Computed values

When BrOSb in P4/nmm, #129 is calculated with r2SCAN+D3(BJ), the median energy of optical excitations is 5.381 eV.
In experiments on Mo0.5W0.5C (alloy, P-6m2), the bulk modulus is 399.9 GPa (in situ high-pressure XRD). We ran HSEsol on ordered Mo0.5W0.5C in P-6m2, #187 and found that its bulk modulus K is 423 GPa.
When BrCl6Cs2Cu in I4/mmm, #139 is calculated with DFT (r2SCAN), the volume per atom is 30.6 Å³/atom.
When Al4Bi2GaInSb4 in Cm, #8 is calculated with DFT (r2SCAN), the calculated Eg is 0.34 eV.
We ran DFT-PBEsol on CaPtN in P42/mmc and found that its enthalpy of formation is -0.80 eV/atom.
We ran DFT-PBEsol on Ag2GeS4Sr in Pmn21, #31 and found that its volume per atom is 23.5 Å³/atom.
We ran DFT-PBEsol on NbO8ScTaY in P2, #3 (uniaxial [100] strain of +2%) and found that its volume per atom is 11.9 Å³/atom.
When CuCd2AlTe4 in I-42m is calculated with AM05, the volume per atom is 30.6 Å³/atom.
When Ag3As2O8Sc in C2/m, #12 ((100) plane strained biaxially by +1.6%) is calculated with hybrid DFT (HSE06) (remark: doubtful), the directionally averaged hole effective mass (harmonic mean) is 2.523 m_e.
We ran DFT (r2SCAN) on AsBa2Cu2P in P-6m2, #187 ((10-10) biaxial strain, ε∥ = +3%, ε⊥ = 0) and found that its average nearest-neighbor distance is 2.772 Å, its shortest P–neighbor distance in the first coordination shell is 2.438 Å and its longest P–neighbour distance in the first coordination sphere is 2.533 Å.
When Br3H2ISc2 in P3m1, #156 is calculated with r2SCAN+D3(BJ), the enthalpy of formation is -1.58 eV/atom.
When B4Co2Mn in Immm, #71 is calculated with r2SCAN+rVV10, the magnetic moment is 0.30 μB/atom.
We ran DFT (r2SCAN) on CoIr2PtSi5 in P3m1, #156 and found that its volume per atom is 14.8 Å³/atom.
We ran DFT (r2SCAN) on La2N4NbO2Ta in Pm, #6 and found that its volume per atom is 13.4 Å³/atom.
When KGdTe2 in R-3m is calculated with TM, the magnetic moment is 1.75 μB/atom.
We ran hybrid DFT (HSE06) on ordered Hg0.6Zn0.4Te in Cm, #8 and found that its calculated Eg is 0.68 eV.
We ran DFT-PBEsol on Au5PdZn4 in Cmmm, #65 and found that its enthalpy of formation is -0.26 eV/atom.
Experiment gives NbRu (P4/mmm) a volume of 15.88 Å³/atom (diffraction). We ran DFT-PBEsol on NbRu in P4/nmm, #129 and found that its volume per atom is 15.6 Å³/atom.
We ran rev-vdW-DF2 on ordered SnS0.5Se1.5 in Pmn21, #31 and found that its volume per atom is 25.5 Å³/atom.
When PtSe8Sn2Ta in P3m1, #156 is calculated with DFT (LDA), the DOS within ~0.4 eV of EF is 0.233 states/eV per atom.
When Cs2F5KOZr in I4mm, #107 is calculated with DFT (r2SCAN), the electron band mass is 4.24 m_e.
When Cl10H6Pb4Si4 in P-1, #2 (under an applied pressure of 4.5 GPa) is calculated with rVV10, the volume per atom is 19.8 Å³/atom.
We ran DFT (r2SCAN) on Au3Ni in I4/mmm, #139 and found that its volume per atom is 15.8 Å³/atom.
When Mo2S8WZr in P-6m2, #187 is calculated with r2SCAN+D3(BJ), the DOS within ~0.4 eV of EF is 0.135 states/eV per atom.
We ran RPA@PBEsol on CoNi in R-3m, #166 (remark: doubtful: it includes the strain energy of another functional's geometry) and found that its total energy with respect to the P4/mmm structure is -0.43 meV per atom.
We ran DFT (r2SCAN) on Ta2PdNi3Al2 in P3m1 (on the lattice of Zr2PdNi3Al2) and found that its average nearest-neighbor distance is 2.524 Å and its ⟨d⟩ from the Ta site to its 14 NNs is 2.918 Å.
When Fe2O6Sr in P63/mcm, #193 (cell parameters taken from SrRu2O6) is calculated with r2SCANh, the largest local magnetic moment (spin contribution) is 3.020 μB.
We ran DFT-PBEsol on Au3In2Ni4 in C2/m, #12 ((001) plane strained biaxially by -1%) and found that its volume per atom is 14.4 Å³/atom.
We ran DFT-PBEsol on CoCu3Mg4 in P4/mmm, #123 and found that its enthalpy of formation is 0.03 eV/atom.
We ran hybrid DFT (HSE06) on Hg2RbSb2Tl in P-3m1, #164 and found that its calculated Eg is 0.00 eV.
We ran DFT-PBEsol on Al3IrO in R-3c, #167 and found that its DOS within ~0.2 eV of EF is 0.262 states/eV per atom.
We ran DFT (r2SCAN) on La2AgP2O in C2/m (remark: doubtful: it includes the strain energy of another functional's geometry) and found that its enthalpy of formation is -1.90 eV/atom.